rhombohedral NbBiFe2O6 (R3) by N12-SX → highest spin moment of any atom 3.613 μB
tetragonal PtW (P4/nmm) by PBEsol → C13 219.6 GPa, C33 454.4 GPa, C44 84.77 GPa, polarization-averaged intraband plasma energy 6.091 eV, basal-plane Drude plasma energy ħω_p 6.946 eV, intraband plasma energy for polarisation parallel to the c axis 3.847 eV
rhombohedral Bi5Ga2In3 (R3m) by r²SCAN+SOC → DOS within ~0.2 eV of EF 0.109 states/eV per atom
tetragonal ZnAu3Y4 (P4/mmm) by r2SCAN → DOS within ~0.2 eV of EF 0.547 states/eV per atom
rhombohedral TiBaO3 (R3m), +1.6% isotropic strain within the (0001) plane by PBEsol+U (remark: doubtful) → computed Eg 1.94 eV [experiment: unstrained TiBaO3 (tetragonal, P4mm): band gap 3.26 eV (298 K)]
SrPbBr2Cl2 (P-4m2) by AM05 → ΔEf -1.66 eV/atom
tetragonal HfCu2MgTe4 (I-42m), -3% isotropic strain within the (001) plane by r²SCAN+D3(BJ) → minimum optical phonon frequency ω_min at the Γ point (imaginary modes negative) 40.39 cm⁻¹
tetragonal SnAl7Ba2 (P-4m2) by r²SCAN+SOC → DOS within ~0.2 eV of EF 0.232 states/eV per atom
monoclinic AlGaIn3N5 (Cm), pressure: 4 GPa by HSE06 → computed Eg 1.63 eV
tetragonal CoLaBN (P4/nmm) by r²SCAN+rVV10 → DOS within ~0.2 eV of EF 0.215 states/eV per atom
tetragonal AuV (P4/nmm), pressure: 16 GPa by revTPSS → DOS within ~0.2 eV of EF 0.917 states/eV per atom, average Fermi velocity 2.713 10⁵ m/s, spin polarisation of the electronic states near the Fermi level 13.03 %, highest spin moment of any atom 0.493 μB
InPO4 (C2221) by SevenNet-0+D3(BJ) (machine-learned potential) → average volume per atom 15.1 Å3/atom [experiment: InPO4 (Cmcm): volume 11.75 Å³/atom (diffraction)]